* (0 1 0) dicadmium stannate surface (Pbam), film thickness 14.9 Å: HSE06@PBE calculated electronic band gap 1.89 eV
* Ga3AsSb2 (P3m1), Ge substitutional on Sb (site 1 of 2), +3% biaxial strain in the (0001) plane (cubic {111}), 1 in 8 substituted: DFT (LDA) cell parameter a 4.308 Å, lattice parameter c 10.01 Å, average of the 4 shortest interatomic distances from the doping site 2.454 Å, relative change in mean atomic volume -0.876 %
* Cu3TaSe2S2 (Cmm2): DFT (LDA) (remark: doubtful: it includes the strain energy of another functional's geometry) E_f -0.51 eV atom⁻¹
* (1 0 0) manganese(II) selenite surface (Pnma), film thickness 9.0 Å: DFT (LDA) (remark: not the ground state) net spin moment 1.00 μ_B/atom
* BeZnO2 (I-42d): DFT-PBEsol cell parameter a 4.257 Å, lattice parameter c 7.946 Å
* (0 1 0) Ge2BiSbTe5 surface (Cm), film thickness 9.3 Å: HSE06@PBE (remark: doubtful: differences from other cells or methods may come from unequal k-meshes, smearings or other settings) IP 4.97 eV
* NiIBr (R3m), sheet, 4 layers: rev-vdW-DF2 (remark: doubtful) work function Φ 5.02 eV
* (11-20) delta-tungsten mononitride surface (P-6m2), film thickness 8.6 Å: WC average DOS within approximately ±0.2 eV of the Fermi level 0.516 states/eV per atom
* MgZn5GaAl3O12 (Cm): DFT-PBE density 4.754 g/cc, avg. NN distance rNN 1.946 Å, cell parameter a 27.99 Å, b-axis length 3.170 Å, lattice parameter c 5.477 Å, ∠(a, c) of the conventional cell 93.78 degrees
* (1 0 0) Pd5Cu2 surface (C2/m), film thickness 16.4 Å: DFT-PBEsol average DOS within approximately ±0.2 eV of the Fermi level 1.300 states/eV per atom
* NbMoAl10 (R-3), neutral Mo-on-Nb antisite, 48-atom cell: rVV10 average DOS within approximately ±0.4 eV of the Fermi level 0.222 states/eV per atom
* Cu2CdTiS4 (I-42m), (100) surface, 8.2 Å film: DFT-PBEsol surface energy γ 0.80 J/m²
* CdInS2Br (C2/m): DFT-PBE E_f -0.66 eV atom⁻¹
* LaAgO2 (P63/mmc), (11-20) surface, 7.7 Å film: DFT-PBE IP 4.31 eV
* (10-10) Hf2CN surface (P-3m1), film thickness 10.9 Å: DFT-PBEsol (remark: doubtful: it includes the strain energy of another functional's geometry) surface energy γ 2.81 J/m²
* W2GeSi3 (Amm2), neutral missing W atom (next to 2 Ge and 8 Si), 36-atom simulation cell: DFT-PBE average DOS within approximately ±0.4 eV of the Fermi level 0.150 states/eV per atom
* (1 1 0) C1b MnPtSb surface, film thickness 4.4 Å: CHGNet 0.3.0 (machine-learned potential) surface energy γ 0.55 J/m²
* ZrSe2 (Pca21), (100) surface, 6.7 Å film: DFT-PBEsol IP 4.14 eV; vs experimental value: ZrSe2 (P-3m1): ionisation energy 6.12 eV (single crystal, (001) face, photoemission)
* Ga3AlN2P2 (P3m1), Pb substituting for Al, 1 in 4: DFT-PBEsol (remark: doubtful) net spin magnetic moment per cell 0.313 μB, largest atomic spin magnetic moment 0.055 μB
* chalcopyrite magnesium silicon arsenide (I-42d): WC E_f -0.31 eV atom⁻¹
* SnGe7 (P-43m): GFN1-xTB (tight binding) mean atomic volume 25.2 Å³ per atom
* Mg6LuSc (P-6m2), neutral Mg vacancy (site 1 of 2), 24-atom cell, from the pure elements: revPBE (remark: doubtful: it includes the strain energy of another functional's geometry) formation enthalpy 1.39 eV
* hcp Co (P63/mmc), (0001) surface, 8.0 Å film: DFT-PBE avg. NN distance rNN 2.423 Å, slab thickness between the outermost nuclei 5.978 Å, min. internuclear distance 2.423 Å
* (1 1 1) Mg3Sc surface (Pm-3m), film thickness 7.8 Å: DFT-PBEsol average DOS within approximately ±0.2 eV of the Fermi level 1.000 states/eV per atom
* (1 0 0) yttrium orthotantalate surface (I-4m2), film thickness 4.0 Å: HSE06@PBE IP 8.23 eV
* LiF (Fm-3m), (001) surface, 4.0 Å film: HSE06@PBE calculated electronic band gap 8.70 eV; vs experimental value: bulk LiF (Fm-3m): optical gap 12.6 eV (lowest exciton)
* Cd3Hg2Se2Te3 (R3m): PBEsol+D3 (remark: doubtful: it includes the strain energy of another functional's geometry) E_f -0.24 eV atom⁻¹
* TiO2(B) (C2/m), (001) surface, 12.4 Å film: DFT-HSE06 CBM depth below vacuum 3.70 eV; vs experimental value: TiO2 (rutile, P42/mnm): electron affinity 4 eV
* Al4B2P5N (P1): DFT-PBE directionally averaged hole effective mass (harmonic mean) 0.436 m_0, mixing enthalpy with respect to P31m Al6P5N and P31m B6P5N 82.04 meV/atom
* (11-20) carborundum surface (R-3m), film thickness 7.7 Å: DFT (LDA) avg. NN distance rNN 1.669 Å, slab thickness between the outermost nuclei 6.261 Å, min. internuclear distance 1.352 Å
* Ta5As4 (I4/m), neutral Ta vacancy (12-fold site), 27-atom cell: DFT-r2SCAN average DOS within approximately ±0.4 eV of the Fermi level 0.401 states/eV per atom
* TiSi (Cmmm), Ge substituting for Si, under +1.2% of biaxial strain in the (100) plane, 12.5% Ge: DFT-PBEsol average DOS within approximately ±0.4 eV of the Fermi level 0.599 states/eV per atom